{"compound": "rock salt LiF", "method": "GGA-PBEsol", "longitudinal wave velocity of the polycrystalline aggregate [km s⁻¹]": 7.378, "S-wave velocity of the polycrystalline material [km s⁻¹]": 4.472, "Debye temperature ΘD from the average sound velocity [K]": 735.1, "experiment": "longitudinal speed of sound 7.323 km/s (isotropic speed), transverse speed of sound 4.285 km/s (rock salt, 297 K, adiabatic, Hill average from single-crystal constants, resonance), Debye temperature 734 K (from elastic constants measured near 0 K)"}
{"compound": "AlBAs2", "space_group": "P-4m2", "method": "PET-OMat-S (machine-learned potential)", "average lattice thermal conductivity at 300 K [W/m-K]": 75.77, "basal-plane (⊥ c) lattice thermal conductivity at T = 300 K [W/m-K]": 79.19, "lattice contribution to the c-axis thermal conductivity at 300 K [W/m-K]": 68.92, "average lattice thermal conductivity of the isotopically pure crystal at 300 K [W/m-K]": 76.75}
{"compound": "rock-salt AgBr", "space_group": "Fm-3m", "system": "at 4 GPa", "method": "PET-OMAD-S (machine-learned potential)", "longitudinal wave velocity of the polycrystalline aggregate [km s⁻¹]": 3.460, "S-wave velocity of the polycrystalline material [km s⁻¹]": 1.164, "Debye temperature ΘD from the average sound velocity [K]": 142.0, "experiment": "AgBr (Fm-3m) at ambient pressure: longitudinal speed of sound 3.06 km/s (low temperature, LA phonon velocity near zone centre), Debye temperature 140 K (calorimetric, Debye fit near T = 0.3 theta)"}
{"compound": "ferroelectric LiTaO3", "space_group": "R3c", "method": "PET-OMAD-S (machine-learned potential)", "V/N [Å3/atom]": 10.5, "experiment": "volume 10.56 Å³/atom (diffraction)"}
{"compound": "ordered Ta0.75Nb0.25C", "space_group": "Cmmm", "method": "GGA-PBEsol", "bulk elastic modulus [GPa]": 339}
{"compound": "rock salt BaO", "space_group": "Fm-3m", "method": "GGA-PBEsol", "calculated density [g/cm3]": 6.158, "mean nearest-neighbour (NN) spacing [angstrom]": 2.744, "lattice parameter a [angstrom]": 5.489, "average distance from the Ba site to its 6 nearest neighbors [angstrom]": 2.744, "experiment": "density 5.992 g/cm³ (cubic, single crystal, 298 K), a = 5.539 Å (NaCl type, 298 K)"}
{"compound": "ordered Sc0.5In0.5N", "space_group": "P4/mmm", "system": "at 6 GPa", "method": "GGA-PBEsol", "relative volume change [%]": -2.845}
{"compound": "In2AlNP2", "space_group": "Imm2", "method": "GGA-PBEsol", "formation energy per atom [eV per atom]": -0.25}